DFT results

| Crystal | Symmetry | Case | Method | Remark | Result | measured |
|---|---|---|---|---|---|---|
| HfTiO4 | Pmmm | -1.2% uniaxial deformation along [100] | DFT (r2SCAN) | - | calculated smallest direct gap 2.304 eV | - |
| WMoS3Se | P3m1 | biaxial ε∥ = -2%, (0001) plane | PBE+D3(BJ) | - | strain normal to the (0001) plane 0.718 % | - |
| Hf2Zr2Ti3N7 | R3m | biaxial ε∥ = +0.75%, (0001) plane | PET-OMAD-S (machine-learned potential) | - | volume 10.7 Å³ per atom | - |
| ReMoS4 | - | ultrathin sheet | DFT (r2SCAN) | - | calculated smallest direct gap 0.717 eV | - |
| SrLa2Cu2O6 | I4/mmm | - | DFT (PBE) | - | density of states within about 0.4 eV of the Fermi level 0.192 states/eV per atom | - |
| L12 NbRu3 | - | - | DFT (PBEsol) | - | bulk modulus 297 GPa | - |
| GeBi2Te4 | - | ultrathin sheet, uniaxial strain of -1.6% in the sheet plane, transverse to the shortest primitive vector | DFT (PBE) | - | hole mass (harmonic mean over directions) 0.772 m_e; energy relative to the unstrained cell 1.619 meV/atom; uniaxial stress, positive in tension -1.251 N/m | - |
| Ag6AlSb | Pmm2 | +2% strain along the [010] axis, no transverse cell relaxation | DFT (PBE) | - | mean distance to the nearest neighbour 2.909 Å; shortest distance from Al to its first shell of neighbours 2.892 Å; longest distance from Al to its first shell of neighbours 3.080 Å | - |
| K3TeF | Pm-3m | biaxial ε∥ = +2.4%, (001) plane | DFT (PBEsol) | - | density 2.967 g/cm³; mean distance to the nearest neighbour 2.846 Å; shortest distance from F to its first shell of neighbours 2.583 Å; longest distance from F to its first shell of neighbours 2.674 Å; strain normal to the (001) plane -1.089 % | - |
| MgCdNF | P3m1 | under an applied pressure of 3 GPa | DFT (PBEsol) | - | volume 14.8 Å³ per atom | - |
| Li4InGe | P-6m2 | - | PET-MAD-S 1.6 (machine-learned potential) | - | bulk modulus 32 GPa | - |
| Ru3Ni2 | P4/mmm | - | vdW-DF-cx | - | formation energy 0.17 eV per atom | - |
| Sr2InNbO6 | P4/mmm | - | HSE06@PBE | - | calculated smallest direct gap 3.800 eV | - |
| TaNbS5 | Imma | under an applied pressure of 0.5 GPa | DFT (PBE) | - | lattice constant a 4.832 Å; lattice constant b 9.475 Å; lattice constant c 15.12 Å; density 4.167 g/cm³; mean distance to the nearest neighbour 2.342 Å; shortest distance from Ta to its first shell of neighbours 2.223 Å | - |
| orthorhombic FeSe | Cmme | biaxial ε∥ = -1.5%, (001) plane | DFT-LDA | - | density of states within about 0.4 eV of the Fermi level 0.731 states/eV per atom; largest spin moment on one atom 1.508 μB | - |
| BeGeAs2 | R3m | - | DFT (PBEsol) | - | density of states at the Fermi level 0.052 states/eV per atom | - |
| AlVSe4 | I-4 | biaxial ε∥ = +2.4%, (001) plane | DFT (PBEsol) | - | volume 25.9 Å³ per atom | - |
| RhCo | P-6m2 | biaxial ε∥ = +1%, (0001) plane | PET-OMat-S (machine-learned potential) | - | volume 12.9 Å³ per atom | - |
| In2AlN2As | Imm2 | - | MACE-MPA-0 (machine-learned potential) | - | elastic Debye temperature 324.8 K | - |
| Mg2ZnO3 | P-3m1 | biaxial ε∥ = +1%, (0001) plane | GW (G₀W₀@PBE) | - | calculated smallest direct gap 5.515 eV | - |
| LuGaO3 | P63/mmc | -1.2% uniaxial deformation along [1-100] | MACE-MPA-0+D3(BJ) (machine-learned potential) | - | volume 11.9 Å³ per atom | - |
| 2H-WS2 | - | - | vdW-DF-C09 | - | lowest optical phonon at the zone centre (negative if imaginary) 30.96 cm⁻¹ | - |
| NaCl-type LaP | - | +2.4% biaxial strain parallel to (001), zero out-of-plane strain | DFT (r2SCAN) | - | calculated smallest direct gap 0.422 eV | - |
| α-cristobalite SiO2 | P41212 | - | WC | - | calculated smallest direct gap 5.746 eV | SiO2 (P42/mnm): optical gap = 8.75 eV (single crystal, 290 K, optical absorption threshold) |
| NaAgLu2O4 | I-4m2 | - | MACE-MPA-0 (machine-learned potential) | - | volume 13.5 Å³ per atom | - |
| MnPtNi6 | P4/mmm | - | WC | - | magnetic moment 0.92 μB per atom | - |
| TaS2 | - | ultrathin sheet | DFT (PBEsol) | - | density of states within about 0.2 eV of the Fermi level 0.735 states/eV per atom; mean in-plane Young's modulus of the sheet 107.3 N/m | - |
| InB3N4 | Pmm2 | - | PBE+D3(BJ) | - | lowest optical phonon at the zone centre (negative if imaginary) -245.9 cm⁻¹ | - |
| ZrTi2Pb2Sn2 | Fmmm | - | DFT-LDA | doubtful: it relaxed to a cell whose proportions differ from the given one's by over 8% | density of states within about 0.2 eV of the Fermi level 0.681 states/eV per atom | - |
| Li8PbO6 | R-3 | +6.75% shear strain between [1-100] and [0001] | DFT (PBE) | doubtful | hole mass (harmonic mean over directions) 2.157 m_e | - |
| Ba2TiSnO6 | Pmm2 | biaxial ε∥ = -0.75%, (001) plane | MACE-MPA-0 (machine-learned potential) | - | energy relative to the unstrained cell 1.408 meV/atom; mean in-plane stress, positive in tension -2.185 GPa | - |
| WNiAl3 | I4mm | under an applied pressure of 7.5 GPa | DFT (PBE) | - | density of states within about 0.2 eV of the Fermi level 0.615 states/eV per atom | - |